First-principles data

With PET-OMat-S (machine-learned potential), we obtain for AlGa<sub>4</sub>InSb<sub>6</sub> (space group Cm) (under biaxial strain of -3% in the (001) plane) a V/N of 30.0 Å³/atom. Calculations on ScB3N4 (space group P3m1) with GGA-PBE yield a V/N of 7.7 Å³/atom. Calculations on AuCu3O8 (space group Amm2) with PBE+D3(BJ) yield a V/N of 11.0 Å³/atom. With MS2, we obtain for zirconium monosulfide (space group P4/nmm) (under biaxial strain of +2% in the (100) plane) a V/N of 18.1 Å³/atom. When unstrained ZrS (P4/nmm) is measured, the volume is 19.88 Å³/atom (diffraction). With GGA-PBEsol, we obtain for AlCuO<sub>6</sub>Ti<sub>2</sub> (space group R3) (under biaxial strain of -2.25% in the (0001) plane) a V/N of 9.5 Å³/atom. Calculations on Hf2Ti3SiCN3 (space group Imm2) (at 4.5 GPa) with GGA-PBE yield a V/N of 12.5 Å³/atom. With GGA-PBEsol, we obtain for Zn2AsI (space group R3m) a V/N of 26.8 Å³/atom. Calculations on Be2ZnCd3Se6 (space group P1) with GGA-PBEsol yield a V/N of 22.9 Å³/atom. Calculations on InGaAlAs3 (space group P3m1) with r²SCAN yield a V/N of 24.7 Å³/atom. With MACE-MPA-0 (machine-learned potential), we obtain for CCu<sub>2</sub>OV<sub>6</sub> (space group P4/mmm) a V/N of 13.1 Å³/atom. Calculations on O<sub>6</sub>Si<sub>2</sub>Zr (space group C222) with GGA-PBE yield a V/N of 17.4 Å³/atom. Calculations on Ta3SbO10 (space group P4mm) (at 3 GPa) with GGA-PBEsol yield a V/N of 18.3 Å³/atom. With GGA-PBEsol, we obtain for ordered Sn<sub>0.1</sub>Ge<sub>0.9</sub> (space group Imm2) (uniaxial [100] strain of +2.25%) a V/N of 24.3 Å³/atom. With MACE-MPA-0 (machine-learned potential), we obtain for Co2PtNiSi4 (space group Pm) a V/N of 12.7 Å³/atom. With PBE+D3(BJ), we obtain for hcp Ag (space group P63/mmc) (-1.2% biaxial strain in the (0001) plane) a V/N of 16.7 Å³/atom. In experiments on unstrained Ag (P63/mmc), the volume is 17.81 Å³/atom (diffraction). With MACE-MPA-0+D3(BJ) (machine-learned potential), we obtain for ordered In<sub>0.25</sub>Ga<sub>0.75</sub>Te<sub>0.25</sub>Se<sub>0.75</sub> (space group P3m1) a V/N of 27.0 Å³/atom. With GFN1-xTB (tight binding), we obtain for As<sub>2</sub>In<sub>6</sub>P<sub>3</sub>Sb (space group P3m1) (under biaxial strain of -1.5% in the (0001) plane) a V/N of 27.7 Å³/atom. Calculations on BaN<sub>8</sub>Si<sub>6</sub> (space group Imm2) with GGA-PBEsol yield a V/N of 12.0 Å³/atom. Calculations on Al<sub>6</sub>As<sub>6</sub>GaP (space group Cm) with GFN1-xTB (tight binding) yield a V/N of 21.9 Å³/atom. Calculations on LaAgO2 (space group R-3m) with PET-OMAD-S (machine-learned potential) yield a V/N of 18.9 Å³/atom. With AM05, we obtain for ordered Ga<sub>0.5</sub>Al<sub>0.5</sub>N (space group R3m) a V/N of 11.0 Å³/atom. Calculations on ordered ZnSe<sub>0.5</sub>Te<sub>0.5</sub> (space group Pm) (under biaxial strain of -1.5% in the (001) plane) with r²SCAN yield a V/N of 25.0 Å³/atom. With rev-vdW-DF2, we obtain for O<sub>2</sub>PbZn (space group P4mm) (uniaxial [100] strain of -2%) a V/N of 16.4 Å³/atom. Calculations on AgLaMg<sub>6</sub> (space group Amm2) (external pressure of 1.5 GPa) with GGA-PBE yield a V/N of 23.8 Å³/atom. Calculations on cesium lead tribromide (space group Amm2) (uniaxial [010] strain of +1.2%) with DFT-LDA yield a V/N of 37.2 Å³/atom. As measured, unstrained CsPbBr3 (Pnma) has a volume of 39.66 Å³/atom (293 K, diffraction). Calculations on Ge<sub>2</sub>SrZn<sub>2</sub> (space group I4/mmm) (under biaxial strain of -2% in the (001) plane) with r²SCAN yield a V/N of 19.8 Å³/atom. Calculations on ordered Ta<sub>0.5</sub>Nb<sub>0.5</sub>C (space group P-6m2) with GGA-PBE yield a V/N of 11.6 Å³/atom. Calculations on Sb2SSeI2 (space group Pmn21) (-1% biaxial strain in the (001) plane) with PBE+D3(BJ) yield a V/N of 29.5 Å³/atom. With GGA-PBEsol, we obtain for NiSi (space group F-43m) (at 12 GPa) a V/N of 15.0 Å³/atom. Experiment gives NiSi (Pnma) at ambient pressure a volume of 12.09 Å³/atom (diffraction). With PET-OMat-S (machine-learned potential), we obtain for CoNiSi<sub>6</sub>Ti (space group P3m1) (external pressure of 2.5 GPa) a V/N of 14.0 Å³/atom. Calculations on Mo2S3Se (space group P-6m2) with PBE+D3(BJ) yield a V/N of 17.8 Å³/atom. Calculations on AlFeLa<sub>2</sub>O<sub>6</sub> (space group P4/mmm) with DFT-LDA yield a V/N of 10.6 Å³/atom.